Calculated properties

Q: What does r2SCAN+U give for Cs3 Cu5 O4 (C2/m, No. 12)?
A: The atomic volume is 25 Å³/atom.
Measurements on Cs3 Cu5 O4 (P21/c) find a volume of 23.04 Å³/atom (diffraction).

Task: estimate the r2SCAN+rVV10 result for Hf3 S1 Se2 (P6̄2m, No. 189).
Answer: atomic volume 18 Å³/atom

Task: estimate the r2SCAN+rVV10 result for B6As2P (Fddd).
Answer: atomic volume 12 Å³/atom

Q: What does r2SCAN give for Pt2 Ta1 (Cmcm, No. 63)?
A: The formation energy per atom is -0.8 eV atom⁻¹.